Sb6O7(SO4)2 (Ccc2): calculated and measured properties

Volume. Calculations give 14.81 Å³/atom with r²SCAN. Measurements give 14.51 Å³/atom (296 K, diffraction).